Calculated properties

formula & space group & case & experimental value & method & remark & result \\
\hline
Au$_{2}$Ag$_{3}$Pd$_{5}$Sn$_{2}$ & Cm, No. 8 & - & - & r2SCAN & - & mean density of states in a window of roughly ±0.4 eV centred on E$_{F}$ 0.335 states/eV per atom \\
Co2B & I4/mcm & - & ordered moment = 0.76 μB (tetragonal I4/mcm, for Co, magnetization) & r2SCAN & - & mean density of states in a window of roughly ±0.4 eV centred on E$_{F}$ 0.688 states/eV per atom; spin polarization around the Fermi energy -61.52 %; largest on-site spin moment 1.386 μ_B \\
NbTi$_{3}$O$_{8}$ & C2/m, No. 12 & In substituting for Ti (site 1 of 2), substitution level 1/12 & - & LDA & - & mean density of states in a window of roughly ±0.4 eV centred on E$_{F}$ 0.425 states/eV per atom \\
Ta$_{3}$Si$_{2}$ & P4/mbm, No. 127 & neutral Ta-site vacancy (6-fold site), cell size N$_{atoms}$ = 30 & - & HSE06 & - & mean density of states in a window of roughly ±0.4 eV centred on E$_{F}$ 0.324 states/eV per atom \\
CaPtZnAl$_{2}$ & I4mm, No. 107 & - & - & optPBE-vdW & - & mean density of states in a window of roughly ±0.4 eV centred on E$_{F}$ 0.488 states/eV per atom \\
NaBa$_{2}$Ta$_{3}$O$_{9}$ & P$\bar{3}$m1, No. 164 & neutral B interstitial, cell size N$_{atoms}$ = 30 & - & r2SCAN & - & mean density of states in a window of roughly ±0.4 eV centred on E$_{F}$ 0.184 states/eV per atom \\
Ca$_{3}$InO & Pm$\bar{3}$m, No. 221 & Na substituting for Ca, doped with 4.17% sodium & - & LDA & - & mean density of states in a window of roughly ±0.4 eV centred on E$_{F}$ 0.568 states/eV per atom \\
Cr3N & P312 & neutral Cr vacancy, 24-atom cell & - & HSE03 & - & mean density of states in a window of roughly ±0.4 eV centred on E$_{F}$ 0.694 states/eV per atom \\
NbSe$_{2}$ & P6$_{3}$/mmc, No. 194 & Br substituting for Se (site 2 of 2), substitution level 1/32 & - & LDA & doubtful: the cells may differ in a second way, such as a distortion that only some of them made, so their differences needn't come from the stated change & mean density of states in a window of roughly ±0.4 eV centred on E$_{F}$ 0.576 states/eV per atom \\
Ca$_{2}$LaAlN & P2/m, No. 10 & Fe substituting for Al, substitution level 1/6 & - & HSE06 & doubtful: the cell isn't fully relaxed & mean density of states in a window of roughly ±0.4 eV centred on E$_{F}$ 0.524 states/eV per atom; spin polarization around the Fermi energy 11.24 %; net spin magnetic moment per cell 2.65 μ_B; largest on-site spin moment 3.236 μ_B \\
Ca$_{6}$Ag$_{16}$N & Im$\bar{3}$m, No. 229 & neutral Ag self-interstitial, cell size N$_{atoms}$ = 46 & - & HSE06 & - & mean density of states in a window of roughly ±0.4 eV centred on E$_{F}$ 0.303 states/eV per atom \\
Nb2TiSe6 & - & P substituting for Se (next to 1 Nb and 2 Ti) in a sheet, 1 in 18 & - & HSE12+SOC & - & mean density of states in a window of roughly ±0.4 eV centred on E$_{F}$ 0.297 states/eV per atom \\
Mo$_{5}$Si$_{3}$ & C2/c, No. 15 & C substituting for Si (next to 8 Mo and 2 Si), substitution level 1/12 & - & PBEsol & - & mean density of states in a window of roughly ±0.4 eV centred on E$_{F}$ 0.684 states/eV per atom \\
Mg$_{3}$ScZr$_{2}$ & C2/m, No. 12 & neutral Mg-site vacancy (next to 8 Mg, 2 Sc and 2 Zr), cell size N$_{atoms}$ = 36 & - & r2SCAN+D3(BJ) & - & mean density of states in a window of roughly ±0.4 eV centred on E$_{F}$ 0.882 states/eV per atom \\
Sc$_{5}$SnTe$_{5}$ & C2/m, No. 12 & - & - & vdW-DF-C09 & - & mean density of states in a window of roughly ±0.4 eV centred on E$_{F}$ 0.324 states/eV per atom \\
Zr$_{2}$Zn$_{3}$Al$_{3}$ & Pmmm, No. 47 & - & - & BEEF-vdW & - & mean density of states in a window of roughly ±0.4 eV centred on E$_{F}$ 0.296 states/eV per atom \\